r2SCAN meta-GGA run on C2 Mg1 Na2 O6 (R-3m) finished: volume = 10.5 Å³/atom [measured: C2 Mg1 Na2 O6 (R-3): volume = 10.52 Å³/atom (diffraction)]
DFT (PBEsol) run on TlTaF6 (thallium tantalum fluoride) (R-3) finished: volume = 26.0 Å³/atom
HSE06 hybrid DFT run on antiperovskite Sr3PbO, -2% (110) biaxial strain finished: volume = 26.7 Å³/atom [measured: unstrained Sr3PbO (Pm-3m): volume = 27.32 Å³/atom (diffraction)]
HSEsol+SOC run on HfTaNbAu (F-43m) finished: volume = 17.8 Å³/atom
PET-OMat-S (machine-learned potential) run on Sc4Pd3PtBi4 (P-43m) finished: volume = 23.1 Å³/atom
r2SCAN meta-GGA run on BeAuVO4 (I-4) finished: volume = 12.9 Å³/atom
r2SCAN meta-GGA run on B1 P1 Si2 (I-42d) finished: volume = 15.2 Å³/atom
DFT (PBEsol) run on FrPtF6 (francium platinum fluoride) (R-3m) (remark: doubtful: two programs disagree under PBEsol) finished: volume = 19.3 Å³/atom
EAM (force field) run on intermetallic WMo2Al (P4_2/mmc) finished: volume = 16.5 Å³/atom
AM05 run on Ba3PtO4 (barium platinum oxide) (I4/mmm) finished: volume = 17.8 Å³/atom
r2SCAN meta-GGA run on intermetallic Co3Ni (Pm-3m), at 3 GPa finished: volume = 10.6 Å³/atom
AM05 run on alpha′-Ag3In finished: volume = 17.7 Å³/atom [measured: volume = 17.79 Å³/atom (diffraction)]
SevenNet-0 (machine-learned potential) run on As2CuO4 (P4/ncc) (remark: not the ground state) finished: volume = 14.1 Å³/atom [measured: As2CuO4 (P42/mbc): volume = 14.69 Å³/atom (diffraction)]
WC run on ordered Mg0.5Cd0.25Hg0.25Te (P3m1) finished: volume = 33.8 Å³/atom
DFT (PBEsol) run on KLiSnS2 (potassium lithium tin sulfide) (C2/m) finished: volume = 25.9 Å³/atom
r2SCAN meta-GGA run on Al1 Cd1 P1 S1 (R3m) finished: volume = 22.5 Å³/atom
HSE06+D3(BJ) run on ordered ZrS0.5Se0.5Te (Pm) finished: volume = 25.4 Å³/atom
HSE06 hybrid DFT run on Sc3S4 (C2/m) finished: volume = 20.0 Å³/atom
r²SCAN+D3(BJ)-ATM run on S3 Se3 Sn2 Zr1 (P3m1) finished: volume = 24.8 Å³/atom
DFT (PBEsol) run on ordered PbSnTeS0.5Se0.5 (Cm) finished: volume = 28.9 Å³/atom
DFT (PBEsol) run on Be1 Ge1 Na2 S1 Se3 (P1), -1.5% (001) biaxial strain finished: volume = 22.4 Å³/atom
r2SCAN meta-GGA run on ordered Mg0.25Hg0.25Zn0.5Se (P-4m2), -3% (001) biaxial strain finished: volume = 24.6 Å³/atom
PBEsol+D3(BJ) run on Au1 F6 N1 O2 (P2/m), at 0.5 GPa finished: volume = 12.3 Å³/atom
PET-OMat-S (machine-learned potential) run on intermetallic Au2AgGa (I4/mmm) (remark: doubtful: it relaxed to a cell whose proportions differ from the given one's by over 8%) finished: volume = 17.7 Å³/atom